Simulation summary

Task: estimate the r²SCAN result for MnIr2 (Cm).
Answer: ΔHf -0.28 eV/atom

Q: What does r²SCAN give for Al4SnO7 (aluminum tin oxide) (No. 31)?
A: The G is 37 GPa and the modulus of elasticity is 91 GPa.

Task: estimate the r2SCAN with the coupling to phonons result for Sc2GeS (No. 166).
Answer: Sommerfeld coefficient γ (r2SCAN, SOC-corrected where applicable) 2.18 mJ/(mol K²)

Q: What does r²SCAN give for melilite-type distrontium magnesium disilicate?
A: The calculated density is 3.68 g/cc, the energy relative to competing phases is -18 meV per atom and the cohesive energy per atom is 6.12 eV/atom.

Task: estimate the r²SCAN result for a (130) slab of Zr3GaO (zirconium gallium oxide) (No. 63).
Answer: workfunction 3.76 eV

Q: What does r²SCAN give for the (100) surface of Ag2HgGeSe2S2 (C2)?
A: The E_vac − E_VBM is 5.24 eV.

Task: estimate the HSE result for 3R-AgScO2.
Answer: computed bandgap 3.54 eV
When it is measured, the optical gap is 3.8 eV (powder, diffuse reflectance).

Task: estimate the r2SCAN with independent particles and HSE06's gap, at 589 nm result for silver bismuth tungstate (AgBiW2O8) (No. 12).
Answer: double refraction at 589 nm (if that is longer than the direct-gap wavelength) 0.124 and sub-direct-gap refractive index n(589 nm) 2.29

Q: What does r²SCAN give for Zr2Au (C2/m)?
A: The atomic volume is 21.0 A^3/atom.
Experimentally, Zr2Au (I4/mmm) has a volume of 20.52 Å³/atom (diffraction).

Q: What does r2SCAN, with independent particles give for Ca2Co2GeN (No. 71)?
A: The k_film(248 nm) is 1.48 and the thin-film refractive index (n) at λ = 248 nm is 1.75.

Task: estimate the r2SCAN+DMFT at 600 K with a fixed double counting result for Co2B (I4/mcm) (remark: with mostly assumed scattering).
Answer: electronic thermal conductivity κe in the paramagnetic state at 600 K from DMFT 28.7 W m-1 K-1

Task: estimate the r²SCAN result for zinc-blende CdTe (F-43m).
Answer: optical dielectric constant calculated with r2SCAN 7.49
Experimentally, it has an electronic permittivity of 7.2 (zincblende, 300 K).

Task: estimate the HSE result for aluminium monosulfide (AlS) (No. 160).
Answer: computed direct gap Eg^dir 3.44 eV, calculated density 2.00 g/cc and energy relative to competing phases 1 meV per atom

Q: What does r²SCAN give for ScNb2O6 (scandium niobium oxide) (No. 14)?
A: The mean screening shift of the O 1s core level is 0.52 eV.

Task: estimate the r²SCAN result for intermetallic HgCd2 (No. 139).
Answer: G 12 GPa and modulus of elasticity 33 GPa

Q: What does HSE give for CuZnW2O8 (copper zinc tungsten oxide) (No. 1)?
A: The computed direct gap Eg^dir is 3.71 eV and the computed band-gap energy (incl. SOC) is 3.58 eV.